r²SCAN gives B2CS in I-42d, #122 a directionally averaged hole effective mass (harmonic mean) of 0.326 m₀, a Voigt–Reuss–Hill shear modulus of 225.0 GPa, a Hill Young's modulus EH of 503.5 GPa, an elastic tensor component C11 of 475.0 GPa and an elastic tensor component C12 of 72.76 GPa.
LDA gives boron monophosphide (BP) in P4_2/mnm, #136 a volume per atom of 11.9 Å^3/atom. Measurements on BP (F-43m) find a volume of 11.68 Å³/atom (diffraction).
r²SCAN predicts that Y3InN in Pm-3m, #221 (+2.25% biaxial strain in the (001) plane) has a lowest optical-branch frequency at the BZ center (negative for an imaginary mode) of 103.6 cm^-1, a ρph(300 K) in the ab plane of 27.89 μΩ cm, a c-axis electron-phonon resistivity at 300 K of 29.18 μΩ cm, a λ of 0.226 and an electron MFP at 300 K of 8.774 nm.
PBEsol predicts that Ta2W2Cu in C2/m has a volume per atom of 15.8 Å^3/atom.
HSE06 predicts that PtNiGeSi in Pmm2, #25 has a transverse sound velocity vt of the polycrystalline aggregate of 2.480 km/s and a Debye temperature (elastic) of 345.6 K.
r²SCAN predicts that LaSrSb2As2 in Amm2 has a volume per atom of 28.6 Å^3/atom.
MS2 gives NbS in P-6m2 an E_form of -0.96 eV/atom.
r²SCAN predicts that Pb4CdS3Se2 in I4mm, #107 (+0.75% biaxial strain in the (110) plane) has a strain energy of 1.143 meV atom⁻¹ and an avg. in-plane stress (+ = tension) of 0.889 GPa.
HSE06 predicts that InAl3Sb2P2 in P3m1, #156 has a computed minimum direct energy gap of 0.822 eV.
LDA gives CaPdP2O6 in R3, #146 (remark: doubtful: it includes the strain energy of another functional's geometry) an E_form of -2.13 eV/atom.
LDA predicts that InSbO3 in R3m, #160 has an elastic tensor component C13 of 46.58 GPa, an elastic tensor component C33 of 103.0 GPa, an elastic tensor component C44 of 20.00 GPa, a Hill-averaged Poisson ratio of 0.357, a longitudinal sound velocity vl (polycrystalline) of 4.513 km/s and a transverse sound velocity vt of the polycrystalline aggregate of 2.131 km/s.
MACE-MPA-0 (machine-learned potential) gives LaMgZn2Al2 in P-3m1, #164 a lowest optical-branch frequency at the BZ center (negative for an imaginary mode) of 77.35 cm^-1.
WC gives yttrium orthoniobate (YNbO4) in Cmcm, #63 a computed minimum direct energy gap of 4.223 eV. As measured, YNbO4 (monoclinic fergusonite, C2/c) has a band gap of 4.56 eV (powder, 300 K, diffuse reflectance).
HISS+SOC gives Cu2CdGeS2Se2 in C2, #5 a computed minimum direct energy gap of 1.820 eV and a directionally averaged hole effective mass (harmonic mean) of 0.357 m₀.
LDA gives Hf2PbGeO8 in Cmmm (remark: doubtful: it includes the strain energy of another functional's geometry) an E_form of -2.67 eV/atom.
LDA+U gives MgCd2CuO4 in R3m, #160 an electronic density of states near the Fermi level (within about 0.2 eV) of 0.100 states/eV per atom, a spin polarization near EF of -93.34 % and a maximum spin magnetic moment on a single atom of 0.657 μ_B.
r²SCAN+D3(BJ)-ATM predicts that Cs2GeS3 in C2/m, #12 has an average electronic part of the relative permittivity of 3.408 and a static refractive index n(0) averaged over directions of 1.846.
HSE06 predicts that CaMnF6 in R-3 (+1.5% biaxial strain in the (0001) plane) (remark: doubtful: two programs disagree under PBEsol) has a volume per atom of 16.0 Å^3/atom.
r²SCAN predicts that Hg3Cd5S8 in R3m, #160 has a lowest optical-branch frequency at the BZ center (negative for an imaginary mode) of 15.66 cm^-1, an average lattice thermal conductivity at 300 K of 1.784 W/mK, a basal-plane (⊥ c) lattice thermal conductivity at T = 300 K of 2.045 W/mK, a c-axis lattice thermal conductivity at 300 K of 1.260 W/mK and a directionally averaged lattice thermal conductivity at 300 K without isotope scattering of 1.808 W/mK.
HSE03 gives TiPtZn in Cmcm, #63 a computed energy gap of 0.00 eV.
PET-OMat-S (machine-learned potential) gives vanadium monophosphide (VP) in I4_1md, #109 (remark: without LO-TO splitting) a highest Γ-point phonon frequency of 396 cm^-1.
r²SCANh gives In4AlP4As in Imm2 (+1.5% biaxial strain in the (010) plane) a volume per atom of 25.5 Å^3/atom.
r²SCAN predicts that nickel disilicide (NiSi2) in Fm-3m, #225 (+1.5% biaxial strain in the (110) plane) has a density of 4.800 g/cm3, a mean nearest-neighbour distance of 2.336 Å, a shortest Si–neighbor distance in the first coordination shell of 2.336 Å, a maximum first-shell bond length around silicon of 2.356 Å and a perpendicular strain ε⊥ along the (110) normal of -1.122 %. When unstrained NiSi2 (cubic, Fm-3m) is measured, the density is 4.83 g/cm³ (298 K).
HSE06 predicts that MgHg4S3Te2 in R3m has a volume per atom of 29.2 Å^3/atom.